Calculated properties

Compound, Space group, System, Functional, Remark, Calculated bandgap [eV], experiment
indium germanate, "Fd-3m, No. 227", -, HSE06 hybrid DFT, -, 3.15, In2Ge2O7 (C2/m): band gap 4.43 eV
ZnHgSeTe, P3m1, +1.5% biaxial strain in the (001) plane, B1WC, -, 0.28, -
Al1 Ga1 Se3 Te1 Zn1, "P1, No. 1", -, evGW@r2SCAN, -, 3.19, -
lithium thiophosphate, "I-42m, No. 121", -, HISS, -, 4.54, -
Ag1 Al1 O4 Si1, "I-4, No. 82", -, r2SCAN meta-GGA, -, 2.69, -
S1 Se3 Sn1 Ti1, "P3m1, No. 156", -, sX-LDA, -, 0.34, -
Al5 N2 P3, "R3m, No. 160", -2.4% uniaxial strain along [11-20], HISS, -, 0.91, -
C2 Ga1 Sc4 Zn1 Zr2, "I4/mmm, No. 139", -, GGA-PBEsol, -, 0.00, -
Nb1 Pd2, "I4/mmm, No. 139", -, WC, -, 0.00, -
Al4 Ge1 O8, "C2/m, No. 12", "+2% uniaxial strain along [100], other dimensions held", DFT-LDA, -, 3.75, -
Hg2 Mg2 Se3 Te1, "P3m1, No. 156", +1% biaxial strain in the (0001) plane, r2SCAN meta-GGA, -, 0.39, -
O2 S1 Sc1 Y1, "P4mm, No. 99", -, DFT-LDA, -, 3.01, -
Ba1 O8 P2 Si1, "C2/m, No. 12", at 3 GPa, optB86b-vdW, -, 5.71, -
sulfur, "Cmme, No. 67", -, HSE06+D3, -, 1.87, "S (orthorhombic, Fddd): band gap 2.6 eV"
Ag2 Cl6 In1 Na1, "R3, No. 146", -, vdW-DF3-opt2, -, 1.76, -
Bi2 S6 Sb1 Sc1, "P1, No. 1", +1.2% uniaxial strain along [001], r2SCAN meta-GGA, -, 1.99, -
Ag2 Ca1 Se4 Sn1, "I-4, No. 82", -, DFT-LDA, -, 0.43, -
Hg3 Pb1 Se3 Te1, "Cm, No. 8", -, HSE06 hybrid DFT, -, 1.49, -
Ge1 Si6 Sn1, "Pmm2, No. 25", at 3 GPa, r2SCAN meta-GGA, -, 0.36, -
Cs3 H4 K1 Pt2, "P-4m2, No. 115", on the lattice of KRb3Pt2H4, DFT-LDA, -, 1.55, -
Sr2PBr, I41/amd, -, DSH, -, 2.50, -
C1 Hf1 N2 Zr2, "Immm, No. 71", -, optB88-vdW, -, 0.00, -
zirconium monosilicide, "Fm-3m, No. 225", -, HSE06 hybrid DFT, -, 0.00, "ZrSi (phase not stated): band gap 0 eV (metallic, no gap)"
lanthanum niobate, "P4/nbm, No. 125", -, evGW@r2SCAN, -, 6.27, "LaNbO4 (monoclinic fergusonite, C2/c): band gap 4.35 eV (powder, UV-vis diffuse reflectance)"
As4 Ga1 In3, "P-4m2, No. 115", -, HISS, -, 0.80, "In0.75Ga0.25As (alloy, F-43m): band gap 0.57 eV (12 K, band-to-band photoluminescence peak)"
RbCsSc2Se4, P-6m2, -, MN12-SX, -, 2.33, -
As6 Ga5 In1, "Pmm2, No. 25", on the lattice of InGa5P6, GGA-PBEsol, -, 0.92, -
H1 S1 Y1, "P-6m2, No. 187", "+1.6% biaxial strain in the (11-20) plane, other dimensions held", DD-r2SCANH, -, 2.95, -
CaAg2SiTe4, I-42m, -, GGA-PBEsol, -, 1.04, -
Au3 Rh2, "I4/mmm, No. 139", -, r2SCAN+rVV10, -, 0.00, -
Ga4AlAs3Sb2, R3m, +1.2% biaxial strain in the (10-10) plane, DFT-LDA, -, 0.00, -
Al1 In1 Sr1 Te4, "P4/nbm, No. 125", on the lattice of BaInAlTe4, r2SCANh+SOC, "doubtful: the step to a band edge, which was taken from another method's bands, may not hold here", 1.58, -